Calculated properties

trigonal Ba3SrNb2O9 (P-3m1) / r2SCAN / volume 15.9 Å^3/atom; vs measured: Ba3SrNb2O9 (P63/mmc): volume = 16.33 Å³/atom (diffraction)
orthorhombic W2MoN3 (Amm2) / PBE / volume 10.3 Å^3/atom
PbI2, free-standing 2D crystal, in-plane ε_xx = ε_yy = +2% / TPSS / wavenumber of the lowest-lying optical phonon at the Brillouin zone centre (negative if imaginary) 54.01 cm-1
rhombohedral YCrO3 (R-3c) / PBE+U / largest on-site spin moment 2.926 μB; vs measured: YCrO3 (Pnma): ordered moment = 2.96 μB (for Cr, 4.2 K)
ZrTe2, free-standing 2D crystal / PBEsol / wavenumber of the lowest-lying optical phonon at the Brillouin zone centre (negative if imaginary) 97.87 cm-1
Ga2STe2, free-standing 2D crystal / PBE+D3 (remark: doubtful) / WF 5.53 eV
trigonal SnSi5 (P3m1), with the lattice vectors of GeSi5 / GFN1-xTB (tight binding) / G_VRH 31.85 GPa / Young's modulus (Voigt–Reuss–Hill average) 86.40 GPa / elastic stiffness constant C11 146.5 GPa / elastic stiffness constant C12 79.44 GPa / elastic stiffness constant C13 69.11 GPa / elastic stiffness constant C33 175.7 GPa
tetragonal ScNbO4 (P-4m2) / r2SCAN+rVV10 / computed minimum direct energy gap 2.606 eV; vs measured: ScNbO4 (monoclinic wolframite-type, P2/c): band gap = 4.8 eV (powder, UV-vis diffuse reflectance)
monoclinic MgZn2O3 (C2/m), C2/m chemical order, 50% hetero-pairs / PBEsol / volume 9.6 Å^3/atom
tetragonal La2AuCoSb4 (P-4m2) / WC (remark: doubtful: it includes the strain energy of another functional's geometry) / ΔE_f -0.61 eV per atom
hexagonal WMoS2Te2 (P-6m2), [0001] axis strained by +1%, remaining dimensions unchanged / PET-OMAD-S+D3(BJ) (machine-learned potential) / strain energy per atom 0.644 meV per atom / applied uniaxial stress (σ > 0 for tension) 0.990 GPa
Hg3SeTe2 (P3m1), -3.6% uniaxial strain along [0001] / PBEsol / unit-cell edge length a 4.572 Å / unit-cell parameter c 10.66 Å / mass per unit volume 8.055 g cm⁻³ / average nearest-neighbor distance 2.727 Å / shortest center-to-vertex distance in the Te coordination polyhedron 2.782 Å / longest center-to-vertex distance in the Te coordination polyhedron 2.799 Å